First-principles data

Ni1 Ru1 Zn1 Zr1 in F-43m | HSE | incompressibility: 175 GPa
Cd1 Pb1 Se2 in R-3m | GGA-PBEsol | incompressibility: 62 GPa
Bi1 H4 Mo1 Sr4 in Cmmm | GGA-PBEsol | incompressibility: 34 GPa
La2 O8 Ta1 V1 in I-4m2 | GGA-PBEsol | incompressibility: 117 GPa
As1 Mo4 P7 in P3m1 | GGA-PBEsol | incompressibility: 149 GPa
Au1 Cl6 Cu1 in R-3 | PET-MAD-S 1.6 (machine-learned potential) | incompressibility: 28 GPa
half-Heusler ScPtBi | PET-OMAD-S (machine-learned potential) | incompressibility: 104 GPa
H6 Ru1 Sr2 in Fm-3m | GGA-PBEsol | incompressibility: 53 GPa
Ag1 Cu1 Ge1 Se1 Te2 in P2_1 | GGA-PBEsol | incompressibility: 55 GPa
Al1 Ga1 Mn1 Ti1 in I4/mmm | MACE-MPA-0 (machine-learned potential) | incompressibility: 121 GPa
KGe2H3O5 in P1 | MACE-MPA-0 (machine-learned potential) | incompressibility: 36 GPa
KNO2 (potassium nitrite) in C2 | GGA-PBEsol | incompressibility: 18 GPa
Be2 Br3 I1 in Cm | rVV10 | incompressibility: 13 GPa
SrWO4 (strontium tungstate) in P2/c | GGA-PBEsol | incompressibility: 86 GPa; vs measured: SrWO4 (scheelite, I41/a): bulk modulus = 63 GPa (powder, ADXRD in diamond-anvil cell)
TiMo3S5Te3 in P3m1 | HSE06+D3(BJ) | incompressibility: 63 GPa
I1 Na1 Pb1 Se1 in R3m | PET-MAD-S 1.6 (machine-learned potential) | incompressibility: 26 GPa